Computed values

r2SCAN+U predicts that hexagonal Cs3Mo2F9 [P6_3/mmc] has a magnetization M of 0.0 μ_B/atom. DFT (r2SCAN) gives tetragonal Co2Ni3Ga6 [P4/mmm] an elastic shear modulus of 72 GPa and an E of 187 GPa. DFT (r2SCAN) gives hexagonal GdCo3Si2 [P6/mmm] a maximum local magnetic moment of 7.07 μB, a saturation magnetisation μ_0M_s of 1.00 T, a magnitude of the spin polarization at the Fermi level of 7 % and a magnetic energy difference ΔE = E_other − EFM (lowest-energy other order) of 7.5 meV per magnetic atom. Experiment gives PbMoO4 (I41/a) a bulk modulus of 67 GPa (scheelite, high-pressure powder x-ray diffraction). PBEsol, Reuss's bound at 300 K predicts that scheelite-type lead molybdenum oxide has a Reuss-averaged bulk modulus at room temperature (PBEsol) of 68.5 GPa. DFT (r2SCAN) gives tetragonal Th2O2NH [P-4m2] a volume of 15 Å^3/atom. DFT (PBE) predicts that NpPd2Sb2 [I4/mmm] has a density of 10.20 g/cm³, a formation energy ΔEcp relative to the most competing phases of 100 meV per atom, a cohesive energy per atom of 3.96 eV/atom and a DOS(EF) of 0.71 per eV per atom. DFT (r2SCAN) predicts that orthorhombic Sr2MnRhO6 [Cmc2_1] has a magnetization M of 0.2 μ_B/atom. DFT (PBE) gives TaCoGe [F-43m] a density of 11.16 g/cm³ and a cohesive energy per atom of 6.12 eV/atom. DFT (r2SCAN) predicts that hexagonal KBa2Ag6 [P6/mmm] has a density of 6.00 g/cm³, a formation energy ΔEcp relative to the most competing phases of 42 meV per atom, a cohesive energy per atom of 2.62 eV/atom and a DOS(EF) of 0.26 per eV per atom. DFT (r2SCAN) gives LiFe7N2 [I4/mmm] a density of 6.56 g/cm³, a cohesive energy per atom of 4.48 eV/atom and a DOS(EF) of 0.366 per eV per atom. DFT (r2SCAN) gives orthorhombic CeBeN2 [Cmcm] a theoretical bandgap of 0.2 eV. r2SCAN+rVV10 predicts that hexagonal PaCoGeH2 [P-6m2] has a density of 10.57 g/cm³, a formation energy ΔEcp relative to the most competing phases of -50 meV per atom, a cohesive energy per atom of 4.61 eV/atom and a DOS(EF) of 0.22 per eV per atom.